rhombohedral PbMgS₂ [R3m] / PBEsol+U / electron effective mass: 0.54 m0
cubic silver monoiodide [F4̄3m] / DFT (PBE) / V/N: 36.4 Å³ per atom; vs observed: volume = 34.31 Å³/atom (diffraction)
cubic Li₃Si [Pm3̄m] / DFT (PBEsol) / V/N: 15.0 Å³ per atom
tetragonal Ga₃AsSb₂ [I4̄m2] / MACE-MPA-0 (machine-learned potential) (remark: without LO-TO splitting) / highest phonon wavenumber at q = 0 (without LO–TO splitting): 223 cm⁻¹